DFT results

[r2SCAN] CrS (chromium(II) sulfide) (space group P63/mmc, #194) (remark: not the ground state): mean atomic volume = 16.7 Å³/atom [expt.: volume = 14.81 Å³/atom (diffraction)]
[PBEsol] Zr2W2N3 (space group C2/m, #12): mean atomic volume = 12.1 Å³/atom
[PBEsol] GdMnRuGa2 (space group I-4m2): mean atomic volume = 17.1 Å³/atom
[EAM (force field)] γ-MoNi3, +2.4% isotropic strain within the (010) plane (remark: doubtful: it relaxed to a cell whose proportions differ from the given one's by over 8%): mean atomic volume = 12.4 Å³/atom [expt.: unstrained MoNi3 (Pmmn): volume = 11.90 Å³/atom (diffraction)]
[PBEsol] Zn3P2O8 (space group Cmce, #64): mean atomic volume = 11.3 Å³/atom [expt.: Zn3P2O8 (C2/c): volume = 12.80 Å³/atom (diffraction)]
[LDA] Ga5Al2P3Sb4 (space group R3m, #160): mean atomic volume = 24.3 Å³/atom
[r2SCAN] RuCu2Al4 (space group Cmmm, #65): mean atomic volume = 14.3 Å³/atom
[PET-OMAD-S+D3(BJ) (machine-learned potential)] CdI2-type nickel dioxide, [1-100] axis strained uniaxially by +1.6%: mean atomic volume = 9.8 Å³/atom
[PBEsol] In6AsSb5 (space group Pmmm, #47): mean atomic volume = 25.4 Å³/atom
[r2SCAN+D3(BJ)] W2MoS4Te2 (space group Cm, #8), [010] axis strained uniaxially by +1%: mean atomic volume = 20.5 Å³/atom
[PET-OMAD-S+D3(BJ) (machine-learned potential)] C8H6I4 (space group P-1, #2), at 3 GPa: mean atomic volume = 13.3 Å³/atom
[PBEsol] C15 NbCo2 (space group Fd-3m, #227), [001] axis strained uniaxially by +3%: mean atomic volume = 12.3 Å³/atom [expt.: unstrained NbCo2 (Fd-3m): volume = 12.95 Å³/atom (diffraction)]
[PBEsol] Pt3Ni2CuAl6 (space group Cmmm, #65), -1.5% isotropic strain within the (001) plane: mean atomic volume = 13.3 Å³/atom
[PBEsol] Co2PdGeSi2 (space group P4/mmm): mean atomic volume = 12.2 Å³/atom
[LDA+U] Ca2CdZnO2S2 (space group P3m1, #156): mean atomic volume = 17.1 Å³/atom
[HSE06] Ba7Al3O2 (space group Cmmm, #65): mean atomic volume = 32.5 Å³/atom
[PBEsol] Hf2Zr2TiS10 (space group R3m): mean atomic volume = 17.8 Å³/atom
[SevenNet-l3i5 (machine-learned potential)] Cd3BeS4 (space group R-3m, #166): mean atomic volume = 18.6 Å³/atom
[rev-vdW-DF2] Mg2CdGeS4 (space group Cm, #8): mean atomic volume = 19.0 Å³/atom
[rigid-ion Morse (force field)] 2H-ScCuO2 (space group P63/mmc), -0.75% uniaxial strain along [0001]: mean atomic volume = 12.7 Å³/atom [expt.: unstrained ScCuO2 (P63/mmc): volume = 12.78 Å³/atom (11 K, diffraction)]
[PET-MAD-S 1.6 (machine-learned potential)] Sn4Ge4SeSTe6 (space group P-1, #2), -1.2% isotropic strain within the (001) plane: mean atomic volume = 27.8 Å³/atom
[LDA] Nb2MoRu (space group Fm-3m, #225): mean atomic volume = 15.5 Å³/atom
[PBEsol] TiV2Cr (space group Fm-3m, #225): mean atomic volume = 13.1 Å³/atom
[r2SCAN] Nb2AuC (space group P63/mmc, #194), +2% isotropic strain within the (11-20) plane: mean atomic volume = 15.3 Å³/atom